{"formula": "orthorhombic iron phosphate", "sg": "Imma, No. 74", "xc": "r2SCAN+U", "modulus of rigidity (G) [GPa]": 62, "Young modulus [GPa]": 158}
{"formula": "tetragonal Y4ThAs5 (yttrium thorium arsenide)", "sg": "I4/m, No. 87", "xc": "DFT (r2SCAN)", "ρ(300 K) for 8 nm × 8 nm wire from r2SCAN [μΩ·cm]": 42.5}
{"formula": "ferroelectric lithium tantalate", "sg": "R3c, No. 161", "xc": "Boltzmann equation in r2SCAN", "relative coherence contribution to the lattice thermal conductivity at 300 K (BTE, r2SCAN) [%]": 6.28, "κ_L,max/κ_L,min (r2SCAN, 300 K)": 1.4, "lattice thermal conductivity along the least conductive direction at 300 K (r2SCAN) [W/(m·K)]": 5.92, "mean relative phonon linewidth at 300 K (r2SCAN) [%]": 2.6, "orientation-averaged phonon thermal conductivity at 300 K from r²SCAN Boltzmann transport calculations [W/(m·K)]": 6.71, "expt.": "thermal conductivity = 4.4 W/(m K) (trigonal)"}
{"formula": "hexagonal TiFeAs (titanium iron arsenide)", "sg": "P-62m, No. 189", "xc": "DFT (r2SCAN)", "bulk modulus K [GPa]": 154}
{"formula": "K3Nb3O6(BO3)2", "sg": "P31m", "xc": "DFT (r2SCAN)", "density [g/cm3]": 3.82, "energy relative to competing phases [meV atom⁻¹]": -10, "cohesion energy [eV/atom]": 6.16}
{"formula": "monoclinic Hf2Cr2C3 (hafnium chromium carbide)", "sg": "C2/m, No. 12", "xc": "DFT (r2SCAN)", "cell volume per atom [Å³ per atom]": 11.8}
{"formula": "rhombohedral PZT 50/50", "sg": "R3, No. 146", "xc": "DFT (r2SCAN)", "cell volume per atom [Å³ per atom]": 13.5}
{"formula": "chalcopyrite CdGeP2", "sg": "I-42d", "xc": "DFT (r2SCAN)", "modulus of rigidity (G) [GPa]": 39, "Young modulus [GPa]": 99}
{"formula": "Fe5Ir7", "sg": "I-4m2", "xc": "DFT (r2SCAN)", "maximum on-site magnetic moment [μ_B]": 3.11, "J_s [T]": 0.00, "spin polarization ratio at the Fermi energy (absolute value) [%]": 0.00, "E(lowest non-FM order) − E(FM) [meV per magnetic atom]": -12}
{"formula": "Li4Mg3Bi", "sg": "Im-3m", "xc": "Meep, on r2SCAN+rVV10", "contrast for dense lines and spaces on the mask [%]": 95.2, "mask's best-focus shift between two pitches [nm]": 20.5}
{"formula": "tetragonal intermetallic Hf2NbTc3", "sg": "P4/mmm, No. 123", "xc": "Eliashberg theory (on r2SCAN's linear response, with PBEsol's spin-orbit correction)", "linear specific heat coefficient γ_el (r2SCAN, incl. any SOC correction) [mJ/(mol K²)]": 15.10, "anisotropic Eliashberg Tc with the r2SCAN functional (incl. SOC correction, if any) [K]": 0.1, "electron-phonon coupling constant": 0.34, "isotropic Migdal–Eliashberg critical temperature [K]": 0.0, "product λ⟨ω²⟩ of EPC constant and mean square phonon frequency in r2SCAN, with any SOC correction [meV²]": 154, "ω_log (r2SCAN, with any SOC correction) [meV]": 19.5}
{"formula": "tetragonal Ag2InBS4", "sg": "I-4, No. 82", "xc": "DFT (r2SCAN)", "net magnetic moment μ [μB/atom]": 0.00}
{"formula": "tetragonal WSi (tungsten silicide)", "sg": "P4/nmm, No. 129", "xc": "DFT (r2SCAN)", "cell volume per atom [Å³ per atom]": 14.0}
{"formula": "monoclinic Ca4ZnO5 (calcium zinc oxide)", "sg": "C2/m, No. 12", "case": "(31-2) face", "xc": "DFT (r2SCAN)", "surface energy per unit area [J/m^2]": 0.72}
{"formula": "tetragonal Na2Zn2O3 (sodium zinc oxide)", "sg": "P43212, No. 96", "xc": "DFT (r2SCAN)", "κ_L along a at 300 K (BTE, r2SCAN) [W/(m·K)]": 3.69, "component of the lattice thermal conductivity tensor along b at 300 K (DFT-r2SCAN, BTE) [W/(m·K)]": 3.69, "lattice thermal conductivity along the c axis at 300 K (BTE, r2SCAN) [W/(m·K)]": 3.57, "mean free path above which phonons carry half of the heat at 300 K (Boltzmann transport, r²SCAN) [nm]": 34.5, "directionally averaged lattice thermal conductivity κ_l at 300 K for a monoisotopic composition (Peierls–Boltzmann equation, r2SCAN) [W/(m·K)]": 3.67, "r2SCAN BTE 4ph share of heat-carrying phonon scattering at T = 300 K [%]": 10.0}
{"formula": "La2UTc2", "sg": "C2/c", "case": "(221) surface", "xc": "r2SCAN+rVV10", "workfunction [eV]": 3.29}
{"formula": "tetragonal intermetallic Hf3Ir", "sg": "I-42m, No. 121", "xc": "DFT (r2SCAN)", "remark": "the magnetic order is undecided", "net magnetic moment μ [μB/atom]": 0.06}
{"formula": "chalcopyrite CdSnP2", "sg": "I-42d", "xc": "r2SCAN's bands fitted to HSE06's (with spin-orbit coupling)", "E_CBM − E_VBM of the bands used (HSE06+SOC) [eV]": 1.18}
{"formula": "cubic intermetallic LiPd2Sn", "sg": "Fm-3m, No. 225", "xc": "DFT (r2SCAN)", "cell volume per atom [Å³ per atom]": 15.6, "expt.": "volume = 15.36 Å³/atom (diffraction)"}
{"formula": "hexagonal zinc sulfide", "xc": "HSE06, without spin-orbit coupling", "computed band gap energy E_g of the photodiode material [eV]": 3.35}
{"formula": "orthorhombic TiWB2 (titanium tungsten boride)", "sg": "Pmc21, No. 26", "xc": "DFT (r2SCAN)", "enthalpy of formation [eV/atom]": -0.82}
{"formula": "cubic pyrochlore calcium pyrotantalate", "xc": "Boltzmann equation in the hybrid HSE06", "relative weight of the Wigner coherence term in κ_lat at 300 K (BTE with the HSE06 hybrid functional) [%]": 20.61, "ratio of κ_L along the most conductive direction to that along the least conductive at 300 K (Boltzmann transport, HSE06)": 1.00, "lowest principal lattice thermal conductivity (LTC) at 300 K from an HSE06 phonon BTE calculation [W/(m·K)]": 3.20, "average fractional linewidth Γ/ω at T = 300 K from the HSE06 phonon BTE [%]": 3.56, "orientation-averaged phonon thermal conductivity at 300 K calculated with the HSE06 hybrid functional [W/(m·K)]": 3.2}
{"formula": "monoclinic Sc2SnTe4 (scandium tin telluride)", "sg": "C2/m, No. 12", "xc": "Boltzmann equation in r2SCAN+rVV10", "relative coherence contribution to the lattice thermal conductivity at 300 K (BTE, r2SCAN) [%]": 8.06, "mean relative phonon linewidth at 300 K (dispersion-corrected r2SCAN) [%]": 2.9}
{"formula": "BaCu2SnS4", "sg": "P3121", "xc": "r2SCAN+rVV10", "net magnetic moment μ [μB/atom]": 0.00}